{"formula": "TiIrGe", "sg": "#216", "xc": "PET-OMAD-S (machine-learned potential)", "modulus of rigidity (Hill average) [GPa]": 25.24, "Young's modulus E in the Hill approximation [GPa]": 72.03, "c11 [GPa]": 194.7, "c12 [GPa]": 148.7, "c44 [GPa]": 26.85, "highest Γ-point phonon frequency of the simulation cell [cm⁻¹]": 266.5}
{"formula": "Al2O3", "sg": "#148", "xc": "PET-OMat-S (machine-learned potential)", "mean atomic volume [Å³/atom]": 9.2, "observed": "Al2O3 (R-3c): volume 8.48 Å³/atom (diffraction)"}
{"formula": "MnCoSi4", "sg": "#123", "xc": "PBEsol", "Debye temperature from elastic wave velocities [K]": 648.4}
{"formula": "ordered Ga0.5Al0.5P0.25Sb0.75", "sg": "#38", "xc": "r²SCAN", "lowest q = 0 optical phonon frequency ν_opt (minus sign if imaginary) [cm⁻¹]": 48.50, "orientation-averaged phonon thermal conductivity at 300 K [W/mK]": 20.96, "direction-averaged lattice contribution to the thermal conductivity at 300 K with every element isotopically pure [W/mK]": 21.46}
{"formula": "ordered BaI0.5Cl1.5", "sg": "#8", "xc": "r²SCAN+rVV10", "electron effective mass [m₀]": 1.29}
{"formula": "Na2ScO6Cl", "sg": "#148", "xc": "PBEsol", "enthalpy of formation [eV/atom]": -1.15}
{"formula": "YCo4Ga", "sg": "#216", "case": "uniaxially strained by -3% along [001]", "xc": "PET-OMat-S (machine-learned potential)", "remark": "without LO-TO splitting", "highest-frequency Γ mode without LO–TO splitting [cm⁻¹]": 300}
{"formula": "SrSbPO6", "sg": "#149", "xc": "PBEsol", "ε(0)": 9.8}
{"formula": "AgCoP", "sg": "#216", "case": "in the unit cell of RhCoP", "xc": "rev-vdW-DF2", "net magnetic moment μ [Bohr magnetons per atom]": 0.00}
{"formula": "β-Ga2O3", "sg": "C2/m", "case": "+2.4% biaxial strain in the (100) plane", "xc": "r²SCAN", "remark": "without LO-TO splitting", "highest-frequency Γ mode without LO–TO splitting [cm⁻¹]": 736, "observed": "unstrained Ga2O3 (β, C2/m): highest zone-centre phonon 763 cm⁻¹ (298 K, Ag(10), highest Raman-active mode)"}
{"formula": "PtMnS4", "sg": "#10", "xc": "r²SCAN+rVV10", "remark": "not the ground state", "mean atomic volume [Å³/atom]": 18.8}
{"formula": "Mg3ZnAl3Ge2", "sg": "#189", "xc": "r²SCAN", "enthalpy of formation [eV/atom]": -0.12}